Computed values

formula  space group  case  theory  mean atomic volume [Å³/atom]  experimental value
TiAuIn2  P4/mmm  -2.4% uniaxial strain along [001]  HSE12s+SOC  18.9  -
ZrTi3Si4  Cm, no. 8  -  vdW-DF-cx  15.4  -
MgZnSSe  Pmm2, no. 25  -  hybrid DFT (HSE06)  22.9  -
La2SbAs  R-3m, no. 166  -  PET-OMAD-S (machine-learned potential)  31.4  -
RbCdAsF6  P312, no. 149  -  DFT (LDA)  18.0  -
AgHg2GaS4  I-42m, no. 121  biaxially strained by -1% in the (001) plane  DFT (LDA)  22.4  -
Pd2AuIn  P4/mmm, no. 123  -  DFT (PBEsol)  16.2  -
LiTcCl6  C2/m, no. 12  -  r2SCAN+rVV10  21.9  -
NaGaAs  C2/m, no. 12  -  PBEsol+D3  22.7  -
gamma′-GaSe  R-3m  -1.5% biaxial strain in the (0001) plane  PBEsol+D3  23.3  unstrained GaSe (P63/mmc): volume 24.24 Å³/atom (diffraction)
Y6Si3TeS2  C2/m, no. 12  -  DFT (r2SCAN)  24.5  -
ZnSn2C3N6  C2/m, no. 12  at 16 GPa  hybrid DFT (HSE06)  11.8  -